DFT results

InGaP2 [P3m1], (11-20) surface, 8.0 Å film by PET-MAD-S 1.6 (machine-learned potential) → surface energy 0.6 J/m²
YSc4Al2N7 [Cm, monoclinic], V_Sc⁰ (site 4 of 4), relative to the pure elements, supercell of 42 atoms by r²SCAN → formation energy 9.6 eV
tetragonal SnF2, (001) face, 10.2 Å thick film by PBE0@PBE → calculated lowest direct bandgap 4.627 eV
InAs [P3m1], neutral As-on-In antisite, 36-atom cell, As-rich by PBEsol (remark: doubtful) → formation energy 1.1 eV
2H-TaS2, atomically thin sheet, 3-layer by r²SCAN+D3(BJ) → WF 6.1 eV; vs lab value: TaS2 (P63/mmc): work function 5.6 eV
β-MoTe2, atomically thin sheet, 2-layer by rev-vdW-DF2 → WF 4.7 eV; vs lab value: MoTe2 (1T' (monoclinic), P21/m): work function 4.5 eV (film, UPS)
Be5Hf [P6/mmm, hexagonal], Be_Hf⁰, 54-atom cell, Be-rich growth conditions by r²SCAN (remark: doubtful: it includes the strain energy of another functional's geometry) → formation energy 1.4 eV
ordered Sn0.2Si0.3Ge0.5 [I-4m2, tetragonal], Sb_Si (site 2 of 2), 1 of 9 replaced by MACE-MPA-0 (machine-learned potential) → substitutional energy 0.2 eV
chalcopyrite ZnSiAs2, Li_i⁰, relative to the pure elements, supercell of 32 atoms by SevenNet-0 (machine-learned potential) → formation energy -0.7 eV
ordered Mg0.5Zn0.5O [R-3m, rhombohedral], (11-20) face, 7.4 Å thick film by PBE → surface energy 2.0 J/m²
Cu3ZnO4 [Pmmm, orthorhombic] by LAK → electronic DOS in a window of about ±0.4 eV centered on the Fermi energy 0.694 states/eV per atom
VFeCoSi [F-43m, cubic], (110) face, 4.0 Å thick film by SevenNet-0 (machine-learned potential) → surface energy 2.1 J/m²
ordered Sn0.125Ge0.625Si0.25 [P3m1, trigonal], Sn_Ge⁰ (next to 4 Si), relative to the pure elements, supercell of 32 atoms by PET-OMat-S (machine-learned potential) → formation energy 0.3 eV
TiMoS3Te [P3m1, trigonal], Sb_Ti, 1 of 4 replaced by MACE-MPA-0 (machine-learned potential) (remark: doubtful: it includes the strain energy of another functional's geometry) → substitutional energy 3.1 eV
NbAs [I41md], (110) surface, 3.6 Å film by PBEsol → WF 4.3 eV
Ru2CoPtSi8 [P2/m, monoclinic] by PBE → E_f -0.4 eV per atom
ordered Hf0.5Ti0.5Si [Pmc21, orthorhombic] by PBE (remark: doubtful: it includes the strain energy of another functional's geometry) → E_f -0.8 eV per atom
KTlTiF6 [P3m1, trigonal] by PET-MAD-S 1.6 (machine-learned potential) → bulk elastic modulus 35 GPa
ordered RhSi0.5Ge0.5 [Pmc21, orthorhombic], (010) face, 12.9 Å thick film by r²SCAN → WF 4.5 eV
InAlAs2 [P-3m1], Sn substituting for As, 25% Sn by r²SCAN+D3(BJ) → electronic DOS in a window of about ±0.4 eV centered on the Fermi energy 0.288 states/eV per atom
vulcanite (CuTe) by PW91 → electronic DOS in a window of about ±0.2 eV centered on the Fermi energy 0.366 states/eV per atom, average electron speed at the Fermi level 6.773 10⁵ m/s
Ba4Nb2O9 [P63/m, hexagonal] by MACE-MPA-0 (machine-learned potential) → E_f -3.0 eV per atom
MnPTe3, atomically thin sheet by PBEsol → electronic DOS in a window of about ±0.4 eV centered on the Fermi energy 0.462 states/eV per atom, degree of spin polarisation around EF 34.41 %, highest spin moment of any atom 3.879 Bohr magnetons
krutaite (CuSe2), (001) face, 9.1 Å thick film by LDA → surface energy 0.4 J/m²